Simulation summary

crystal  symmetry  system  experimental value  method  remark  result
Mg<sub>2</sub>H<sub>2</sub>O<sub>3</sub>  P-3m1, No. 164  nanosheet, 3-layer slab  -  DFT-r2SCAN  -  E<sub>vac</sub> − E<sub>CBM</sub> 0.53 eV
(110) tetragonal barium peroxide surface  -  film thickness 8.0 Å  -  HSE06@PBE  -  ionisation energy 4.46 eV
(010) ordered Al<sub>0.75</sub>In<sub>0.25</sub>P<sub>0.5</sub>Sb<sub>0.5</sub> surface  Cm, No. 8  film thickness 6.3 Å  -  PET-OMat-S+D3(BJ) (machine-learned potential)  -  specific surface energy 0.82 J/m²
SnSi2C3  Imm2  -  -  PET-MAD-S 1.6 (machine-learned potential)  doubtful: it includes the strain energy of another functional's geometry  ΔE<sub>f</sub> 0.55 eV atom⁻¹
ordered InP<sub>0.5</sub>As<sub>0.25</sub>Sb<sub>0.25</sub>  P-42m, No. 111  -  -  DFT-r2SCAN  -  calculated energy of the lowest unoccupied state relative to the highest occupied state 0.171 eV
(010) ordered Zr<sub>0.5</sub>Ti<sub>0.5</sub>O<sub>2</sub> surface  P2<sub>1</sub>/m, No. 11  film thickness 3.8 Å  bulk Zr0.5Ti0.5O2 (alloy, Pbcn): band gap = 3.65 eV (diffuse reflectance at room temperature)  AM05  -  calculated band gap 4.03 eV
(010) ordered Sn<sub>0.5</sub>Ge<sub>0.5</sub>Te surface  Cm, No. 8  film thickness 6.4 Å  -  HSE06@PBE  -  E<sub>vac</sub> − E<sub>CBM</sub> 4.03 eV
ordered Cd<sub>0.5</sub>Hg<sub>0.5</sub>Se  P3m1, No. 156  neutral Hg on the Cd site (Hg<sub>Cd</sub>), relative to the pure elements, supercell of 36 atoms  -  DFT-PBE  -  ΔE<sub>f</sub> 0.85 eV
(110) zincblende indium(III) phosphide surface  F-43m, No. 216  film thickness 10.4 Å  ionisation energy = 5.69 eV ((110) face, photoelectric threshold)  PBE+D4  -  ionisation energy 5.30 eV
NiCuAl  P3m1, No. 156  -  -  DFT-PBE  -  volume 12.6 Å3/atom
HfIrSi2  Pmn21  (100) surface, 8.1 Å film  -  DFT-PBE  -  specific surface energy 1.43 J/m²
GeSi5N8  Pm  -  -  DFT-HSE06  -  calculated widest band gap in the vicinity of the Fermi level 5.641 eV; calculated energy of the lowest unoccupied state relative to the highest occupied state 5.641 eV
ordered Sn<sub>0.2</sub>Si<sub>0.8</sub>C  P3m1, No. 156  neutral vacant C site (Va<sub>C</sub>) (site 4 of 5), relative to the pure elements, supercell of 30 atoms  -  PBE+D3(BJ)  doubtful: it includes the strain energy of another functional's geometry  ΔE<sub>f</sub> 4.38 eV
(110) D03 Fe<sub>3</sub>Ga surface  -  film thickness 6.0 Å  -  DFT-PBEsol  -  average nearest-neighbor distance 2.443 Å; separation of the film's two opposite outermost atomic planes 4.354 Å; shortest interatomic distance 2.405 Å
(010) monoclinic cupric fluoride surface  -  film thickness 7.0 Å  -  PET-MAD-S 1.6 (machine-learned potential)  -  specific surface energy 0.83 J/m²
Mg3FeF8  Cmmm  neutral F vacancy (site 3 of 3), 24-atom cell, from the pure elements  -  DFT-PBEsol  -  ΔE<sub>f</sub> 5.83 eV